delta-tungsten mononitride, +3% biaxial strain in the (0001) plane
functional: CHGNet 0.3.0 (machine-learned potential)
remark: without LO-TO splitting
top zone-centre optical mode: 395 1/cm

wurtzite magnesia, +1.5% shear strain between [11-20] and [1-100]
functional: PBEsol
remark: without LO-TO splitting
top zone-centre optical mode: 528 1/cm
experimental value: unstrained MgO (rocksalt, Fm-3m): highest zone-centre phonon 396 cm⁻¹ (single crystal, 300 K, infrared spectroscopic ellipsometry)

Zn2SbBr in R-3m
functional: MACE-MPA-0 (machine-learned potential)
remark: without LO-TO splitting
top zone-centre optical mode: 134 1/cm

alpha-rhombohedral elemental boron
functional: PBEsol
remark: without LO-TO splitting
top zone-centre optical mode: 1183 1/cm

PbGe3 in P-4m2
functional: SevenNet-l3i5 (machine-learned potential)
remark: without LO-TO splitting
top zone-centre optical mode: 214 1/cm

Ag2BiSb in P-6m2
functional: SevenNet-0 (machine-learned potential)
remark: without LO-TO splitting
top zone-centre optical mode: 171 1/cm

Al2Pb in I4/mmm
functional: PET-OMAD-S (machine-learned potential)
remark: doubtful: it relaxed to a cell whose proportions differ from the given one's by over 8%; without LO-TO splitting
top zone-centre optical mode: 227 1/cm

ordered Sr0.5Ca0.5ZrO3 in P4/mmm
functional: MACE-MPA-0 (machine-learned potential)
remark: without LO-TO splitting
top zone-centre optical mode: 798 1/cm

B4PN3 in P-43m
functional: PET-OMat-S (machine-learned potential)
remark: without LO-TO splitting
top zone-centre optical mode: 1127 1/cm

IrRuNi2Si4 in Pm
functional: SevenNet-0 (machine-learned potential)
remark: without LO-TO splitting
top zone-centre optical mode: 382 1/cm

BiSbSe3 in R3m
functional: PET-OMAD-S+D3(BJ) (machine-learned potential)
remark: without LO-TO splitting
top zone-centre optical mode: 200 1/cm

In2Ga2PBi3 in Pmm2
functional: PET-MAD-S 1.6 (machine-learned potential)
remark: without LO-TO splitting
top zone-centre optical mode: 295 1/cm